Calculated properties

| Crystal | Symmetry | Case | observed | Method | Remark | Calculated band gap [eV] |
|---|---|---|---|---|---|---|
| Pb₂SeTe (101) | I4₁/amd | film 11.2 angstroms in thickness | bulk PbSe0.5Te0.5 (alloy, Fm-3m): band gap 0.3 eV (300 K, optical gap) | DFT-HSE06 | - | 1.26 |
| RhSn₂ | - | slab model of the (101) surface, thickness ~11 Å, Pb replacing the outermost Sn atoms | - | MS-PBEl | - | 0.00 |
| BaPdZnAl | R3m | (11-20) surface, 6.5 Å film | - | WC | - | 0.00 |
| Sc₄TeSe₅ | C2 | - | - | AM05 | - | 0.89 |
| Pt₂Ga₂Al (0001) | P3̄m1 | film 10.3 angstroms in thickness | - | DFT-HSE06 | - | 0.00 |
| Bi2AsTe | R-3m | - | - | DFT-r2SCAN | - | 0.00 |
| TiMn₄Te₄ | I4/m | - | - | DFT-PBEsol | doubtful | 0.00 |
| MgCdHg₂Se₄ | P4mm | - | - | DFT-HSE06 | - | 0.00 |